V5Pb (space group Cmmm) / PBEsol / elastic-constant Debye temperature TD: 391.1 K
PtRh3 (space group Pmm2) / r²SCAN / formation energy from the elements: 0.06 eV atom⁻¹
InGaSTe (space group P1) / r²SCAN+D3(BJ) / theoretical energy gap: 0.94 eV
TiV4W (space group F-43m), +1% biaxial strain in the (001) plane / r²SCAN / atomic volume: 14.4 A^3/atom
PtAgCu2 (space group I4/mmm) / PBEsol / formation energy from the elements: -0.04 eV atom⁻¹
MnAl4 (space group Im-3m) / TPSS / theoretical energy gap: 0.00 eV
AuCuF6 (space group R-3), +4.5% shear strain between [0001] and [11-20] / PET-MAD-S 1.6 (machine-learned potential) (remark: without LO-TO splitting) / highest phonon wavenumber at q = 0 (without LO–TO splitting): 561 cm⁻¹
BaB2GeO6 (space group R-3) / HISS / theoretical Eg (direct): 7.347 eV
KLiMgSe2 (space group I-4m2) / TM / formation energy from the elements: -1.31 eV atom⁻¹
CClN (space group Pmmn), at 1.5 GPa / G0W0+BSE (remark: doubtful: the result may have an error that comes from the set-up or the analysis) / Eb (lowest direct exciton): 3.225 eV / first bright exciton energy EX: 6.897 eV
Ta3Ru (space group Pm-3n) / HSE12s / theoretical energy gap: 0.00 eV
scandium orthoniobate (space group I41/a) / SevenNet-l3i5 (machine-learned potential) (remark: doubtful: the cell is unstable against strain in DFT) / stiffness matrix element C11: 290.0 GPa / stiffness matrix element C12: 136.2 GPa / stiffness matrix element C13: 70.02 GPa / stiffness matrix element C33: 194.0 GPa / stiffness matrix element C44: 11.62 GPa
K2ThGeSeS3 (space group Pm) / DD-r²SCANH+SOC / theoretical energy gap: 2.81 eV
In5AlAs3P3 (space group P3m1) / r²SCAN / lowest Γ-point phonon frequency excluding acoustic modes (imaginary reported as negative): 32.42 cm⁻¹
SrMgPt2Al (space group I-4m2) / PBEsol / lowest Γ-point phonon frequency excluding acoustic modes (imaginary reported as negative): 91.36 cm⁻¹
MnO (space group Cmc21), -3% biaxial strain in the (001) plane / vdW-DF-cx / largest atomic spin magnetic moment: 4.132 μB; vs experiment: unstrained MnO (phase not stated): ordered moment 4.58 μB (for Mn, type-II antiferromagnetic phase)
TaWNb2P4 (space group Fmm2), on the lattice of TaWMo2P4 / r²SCAN+SOC / theoretical energy gap: 0.00 eV
VNiSb (space group F-43m), at 2.5 GPa / r²SCAN+rVV10 / atomic volume: 16.3 A^3/atom
cubic distrontium silicide (space group Fm-3m) / PET-OMAD-S (machine-learned potential) / atomic volume: 35.5 A^3/atom; vs experiment: Sr2Si (Pnma): volume 33.35 Å³/atom (diffraction)
Sr2Ni2Si5Ge (space group Amm2) / PBEsol / theoretical energy gap: 0.00 eV
Hg3STeSe (space group Cc) / HSE06 / atomic volume: 30.1 A^3/atom
Pb2ZnSe3 (space group Cc), on the lattice of Cd2ZnSe3 / SevenNet-0 (machine-learned potential) / lowest Γ-point phonon frequency excluding acoustic modes (imaginary reported as negative): 18.25 cm⁻¹
K2Na2SiCN4 (space group Cm) / r²SCAN (remark: doubtful) / hole effective mass mh* harmonically averaged over directions: 3.960 m_0
MoNiCuAl (space group F-43m), on the lattice of TiNiCuAl / HLE17 / electronic DOS in a window of about ±0.2 eV centered on the Fermi energy: 0.539 states/eV per atom / mean Fermi velocity ⟨vF⟩: 2.031 10⁵ m/s / DOS spin polarization near EF: 54.85 % / largest atomic spin magnetic moment: 1.592 μB